DFT results

formula & symmetry & system & functional & volume per atom [Å^3/atom] & observed \\
\hline
monoclinic Cr$_7$Se$_8$ & C2/m & - & r2SCAN & 19.6 & volume = 18.64 Å³/atom (diffraction) \\
monoclinic Cu$_2$Hg$_3$S$_4$ & C2/c & - & r2SCAN & 21.6 & - \\
YZr4N4 & C2/m & - & r2SCAN+rVV10 & 13.9 & - \\
monoclinic HgSeSn & C2/m & - & r2SCAN & 27.7 & - \\
BiAsTe3 & R3m & - & r2SCAN+rVV10 & 31.6 & - \\
hexagonal LaRh$_2$Sn & P6$_3$/mmc & - & r2SCAN & 21.1 & - \\
orthorhombic Ba$_3$Bi$_4$Pt$_4$ & Immm & - & r2SCAN & 29.6 & - \\
Tl4PbTe3 & I4cm & no spin & r2SCAN+rVV10 & 32.4 & Tl4PbTe3 (I4/mcm): volume = 31.96 Å³/atom (diffraction) \\
cubic BPt$_{32}$ & Pm$\bar{3}$m & NSP calculation & r2SCAN & 15.1 & - \\
triclinic Mo$_4$O$_{24}$P$_7$ & P$\bar{1}$ & - & r2SCAN+U & 13.5 & - \\
cubic TaTe$_4$Tl$_3$ & I$\bar{4}$3m & - & r2SCAN & 37.1 & - \\
Tb6AuTe5 & C2/m & - & r2SCAN & 29.3 & - \\
EuNiIn5 & P4/mmm & - & BEEF-vdW & 24.5 & - \\
TlAg16B15Se32 & I-4 & - & r2SCAN & 19.6 & - \\
orthorhombic InSe$_3$Y & Pnma & - & r2SCAN+rVV10 & 26.0 & - \\
monoclinic Ba$_2$Ca$_2$P$_3$ & C2/m & - & r2SCAN+rVV10 & 30.3 & - \\
orthorhombic In$_5$Y$_3$ & Cmcm & - & r2SCAN+rVV10 & 25.4 & - \\
orthorhombic Mg$_{32}$Pt$_{16}$Sn$_{15}$W & Fmm2 & - & r2SCAN & 19.4 & - \\
monoclinic AlIn$_{15}$Sb$_{16}$ & Cm & - & r2SCANh & 34.4 & - \\
TeSO4 & Cc & - & r2SCAN & 15.1 & - \\
cubic CdHg$_3$Te$_4$ & P$\bar{4}$3m & - & HSEsol & 34.0 & - \\
cubic O$_4$TiV$_2$ & Fd$\bar{3}$m & - & r2SCAN+rVV10 & 10.8 & - \\
tetragonal bismuth oxyselenide & I4/mmm & - & vdW-DF-cx & 18.4 & volume = 18.49 Å³/atom (diffraction) \\
rhombohedral Ir$_3$Te$_8$ & R$\bar{3}$ & - & PBEsol & 23.9 & - \\
orthorhombic Co$_5$Fe$_6$Mn & Cmmm & - & r2SCAN & 11.6 & - \\
hexagonal AuIn$_3$Pd$_5$ & P6$_3$/mcm & - & r2SCAN & 17.0 & - \\
tetragonal Sn$_3$Sr$_5$ & I4/mcm & - & r2SCAN & 38.1 & volume = 36.60 Å³/atom (diffraction) \\
MgZrIn2 & I4/mmm & - & r2SCAN+rVV10 & 21.8 & - \\
monoclinic Ba$_3$Hg$_8$Sn$_3$ & C2/m & - & r2SCAN & 29.1 & - \\
cubic BiLa$_{31}$ & Pm$\bar{3}$m & - & r2SCAN & 36.3 & - \\
SmGa2 & P6/mmm & - & PBEsol & 21.0 & volume = 21.66 Å³/atom (diffraction) \\
Ag2CuPSe4 & I-4 & - & r2SCAN & 23.3 & - \\